First-principles data

At the DFT-LDA level, AuCu3-type PuAl₃ ((001) biaxial strain, ε = +1.5%) shows a density of states within about 0.4 eV of the Fermi level of 1.100 states/eV per atom, an energy relative to the unstrained cell of 4.891 meV/atom and a mean in-plane stress, positive in tension of 2.700 GPa.

At the r²SCAN level, PbSn2HgS4 (space group Cmmm) shows a density of 6.665 g/cm³, a mean distance to the nearest neighbour of 2.855 Å, a lattice constant a of 8.120 Å, a lattice constant b of 11.64 Å, a lattice constant c of 4.078 Å and a mean distance from the S site to its 6 nearest neighbours of 2.889 Å.

According to rev-vdW-DF2, Ta2GaSe2 (space group R-3m) (+1.5% biaxial strain in the (0001) plane, other dimensions held) has a density of states within about 0.2 eV of the Fermi level of 0.467 states/eV per atom, an energy relative to the unstrained cell of 5.225 meV/atom and a mean in-plane stress, positive in tension of 2.788 GPa.

At the MACE-MPA-0 (machine-learned potential) level, La4Si2O (space group I4/mmm) shows a formation energy of -1.23 eV per atom.

According to HISS+SOC, Ta₅Sb (space group P2/m) has a density of states within about 0.2 eV of the Fermi level of 0.530 states/eV per atom.

According to r²SCAN, Ru₄NiCu₃Al₈ (space group Amm2) (+1% biaxial strain parallel to (010), zero out-of-plane strain) has a mean distance to the nearest neighbour of 2.552 Å, a shortest distance from Ru to its first shell of neighbours of 2.527 Å and a longest distance from Ru to its first shell of neighbours of 3.080 Å.

According to HSE12s, SO₂ (space group Aea2) (at a pressure of 3 GPa) has an electron effective mass of 1.80 electron masses.

According to r²SCAN, Zr₂RuGe₂ (space group P4/mbm) ([110] axis strained uniaxially by +1%) has a lattice constant a of 6.502 Å, a lattice constant c of 4.153 Å, a density of 8.113 g/cm³, a mean distance to the nearest neighbour of 2.593 Å, a shortest distance from Zr to its first shell of neighbours of 2.706 Å and a longest distance from Zr to its first shell of neighbours of 3.410 Å.

According to HSE, chalcopyrite AgInTe₂ ((100) biaxial strain, ε = -0.5%) has a volume of 34.1 Å³ per atom. Experiment gives unstrained AgInTe2 (I-42d) a volume of 33.02 Å³/atom (diffraction).

According to HSE, CoNi2Cu3Al6 (space group Pm) (+4.5% biaxial strain in the (001) plane, other dimensions held) has a calculated band gap of 0.00 eV.

At the AM05+SOC level, LiFeN (space group Pmn21) shows a density of states within about 0.2 eV of the Fermi level of 0.376 states/eV per atom.

According to r²SCAN, β-tin Si (space group I41/amd) has a density of 3.057 g/cm³, a mean distance to the nearest neighbour of 2.479 Å, a lattice constant a of 4.773 Å, a lattice constant c of 2.679 Å and a shortest distance from Si to another atom of 2.479 Å. In experiments on Si (cubic, Fd-3m), the density is 2.328 g/cm³ (300 K).

At the PBEsol+DMFT level, Fe7Pd (space group I4/mmm) (on the lattice of Fe7Ni) shows a largest lasting moment of a d shell in the paramagnet of 1.867 μB and a largest instantaneous moment of a d shell of 2.391 μB.

At the GGA-PBEsol level, NbSn₃S₅Se₃ (space group Cm) (at a pressure of 2 GPa) shows a density of states within about 0.4 eV of the Fermi level of 0.290 states/eV per atom.

At the rev-vdW-DF2 level, TiSeTe (space group P2₁/m) shows a volume of 24.3 Å³ per atom.

According to GGA-PBEsol, TlHgSbBr6 (space group P312) has a bulk modulus of 16 GPa.

At the PET-OMat-S (machine-learned potential) level, Li₂MnSnSe₄ (space group I4̄) ((110) biaxial strain, ε = +1.5%) shows an energy relative to the unstrained cell of 1.717 meV/atom and a mean in-plane stress, positive in tension of 0.697 GPa.

According to HSE, BaPt₃Si (space group P4/nmm) has a formation energy of -0.87 eV per atom.

At the r²SCAN level, InPTe (space group C2/m) (remark: doubtful: it includes the strain energy of another functional's geometry) shows a formation energy of -0.13 eV per atom.

According to HISS, Li7Al (space group P-1) has a volume of 18.7 Å³ per atom.

At the GGA-PBEsol level, SrTa2O6 (space group P4/mmm) (-1% biaxial strain in the (001) plane) shows a volume of 13.5 Å³ per atom. When unstrained SrTa2O6 (Pnma) is measured, the volume is 13.12 Å³/atom (diffraction).

According to DFT-LDA, Hf₃TiSe₈ (space group R3̄m) (at a pressure of 6 GPa) has a density of states within about 0.4 eV of the Fermi level of 0.218 states/eV per atom.

At the HSE level, NaFeAlH₆ (space group P312) ((0001) biaxial strain, ε = +1.5%) shows a calculated smallest direct gap of 3.474 eV, an energy relative to the unstrained cell of 1.908 meV/atom and a mean in-plane stress, positive in tension of 2.527 GPa.

At the r²SCAN0 level, SiO₂ (space group Cc) (+1.5% biaxial strain parallel to (001), zero out-of-plane strain) shows a calculated smallest direct gap of 8.403 eV. In experiments on unstrained SiO2 (P42/mnm), the optical gap is 8.75 eV (single crystal, 290 K, optical absorption threshold).